monoclinic Ge₅S₂SeTe₂ (C2/m, monoclinic) was studied in r2SCAN, where its theoretical E_g^dir equals 0.276 eV. Within HSE06+D3(BJ), triclinic BiSb₃S₄Br₄ (P1, triclinic) is found to have a theoretical energy gap of 2.06 eV. Within r2SCAN, rhombohedral Ni₃Eu (R-3m, rhombohedral) is found to have a mean atomic volume of 17.0 Å3/atom. Y2RuNiZn (Imm2) (+2% biaxial strain in the (001) plane, other dimensions held) was studied in MACE-MPA-0 (machine-learned potential) (remark: without LO-TO splitting), where its highest optical phonon frequency at Γ equals 173 cm^-1. Within r2SCAN+rVV10, tetragonal Mg₂Na₂SbAs (P4mm, tetragonal) (superlattice period 1 + 1) is found to have a formation energy per atom of -0.70 eV/atom. Cu2GaAlTe4 (I-4) was studied in MS-B86bl, where its formation energy per atom equals -0.31 eV/atom. Within mBEEF, beta-cristobalite silicon(IV) oxide (I-42d, tetragonal) (-1% uniaxial deformation along [110]) is found to have a theoretical E_g^dir of 6.437 eV. Experiment gives unstrained SiO2 (P42/mnm) an optical gap of 8.75 eV (single crystal, 290 K, optical absorption threshold). Within PET-OMAD-S (machine-learned potential), monoclinic TlHgCuTe₃ (Cm, monoclinic) is found to have a formation energy per atom of -0.09 eV/atom. Within MACE-MPA-0 (machine-learned potential), HfTa3Nb2C6 (P3m1) is found to have a Hill-averaged shear modulus G_H of 204.5 GPa, a Young's modulus (Voigt–Reuss–Hill average) of 513.0 GPa, a second-order elastic constant C11 of 606.5 GPa, a second-order elastic constant C12 of 200.7 GPa, a second-order elastic constant C13 of 232.0 GPa and a second-order elastic constant C33 of 590.8 GPa. Within PBEsol, cubic RhYLiSb (F-43m, cubic) (remark: doubtful) is found to have an orientationally averaged electronic relative permittivity ε_r,∞ of 18.50 and a direction-averaged n(0) of 4.301. tetragonal WZn₂MgAs₄ (I-42m, tetragonal) was studied in PET-OMat-S (machine-learned potential), where its formation energy per atom equals 0.01 eV/atom. monoclinic CoBa₃O₆ (C2/m, monoclinic) was studied in SevenNet-0 (machine-learned potential), where its lowest optical phonon frequency at Γ (imaginary shown as negative) equals 66.00 cm^-1.